{"compound": "tetragonal Y₄AuZn", "space_group": "P4/mmm", "method": "SCAN", "density of states within about 0.2 eV of the Fermi level [states/eV per atom]": 1.286}
{"compound": "Zr2PdMn3Al2", "space_group": "P3m1", "method": "r2SCAN", "density of states within about 0.2 eV of the Fermi level [states/eV per atom]": 0.443, "spin polarisation near the Fermi level [%]": -30.03, "largest spin moment on one atom [μB]": 3.905}
{"compound": "tetragonal Nb₃Cr₅C₄", "space_group": "P4mm", "system": "magnetic moments reversed on every other (110) plane", "method": "optPBE-vdW", "net moment [μB per atom]": 0.00}
{"compound": "rhombohedral ordered Rb₀.₈Cs₀.₂H", "space_group": "R3̄m", "method": "r2SCAN", "volume [Å³ per atom]": 28.1}
{"compound": "triclinic C₆H₆N₂O₂S", "space_group": "P1̄", "lab value": "volume = 10.93 Å³/atom (293 K, diffraction)", "method": "r2SCAN+rVV10", "volume [Å³ per atom]": 10.0}
{"compound": "CuIn2Bi", "space_group": "R3m", "method": "SevenNet-0 (machine-learned potential)", "volume [Å³ per atom]": 25.2}
{"compound": "trigonal CdZn₂BiSb", "space_group": "P3̄m1", "method": "LDA", "density of states within about 0.2 eV of the Fermi level [states/eV per atom]": 0.348}
{"compound": "monoclinic Ti₂SiMoC₄", "space_group": "C2/m", "method": "PET-OMat-S (machine-learned potential)", "energy of formation [eV per atom]": -0.21}
{"compound": "trigonal MgCd₃Se₃Te", "space_group": "P3m1", "method": "PBEsol", "shear modulus (Hill average) [GPa]": 14.16, "Young's modulus (Hill average) [GPa]": 38.64, "elastic constant C11 [GPa]": 67.82, "elastic constant C12 [GPa]": 40.07, "elastic constant C13 [GPa]": 34.18}
{"compound": "trigonal TiMnTe₄", "space_group": "P3̄m1", "method": "r2SCAN+rVV10", "lattice constant a [Å]": 3.841, "lattice constant c [Å]": 12.79, "density [g/cm³]": 6.229, "mean distance to the nearest neighbour [Å]": 2.737}
{"compound": "tetragonal Ta₇CrAu₄", "space_group": "I4mm", "method": "v2-sregTM", "density of states within about 0.4 eV of the Fermi level [states/eV per atom]": 0.604}
{"compound": "Sc2RuNi", "space_group": "P4/mmm", "method": "PET-OMat-S (machine-learned potential)", "energy of formation [eV per atom]": -0.55}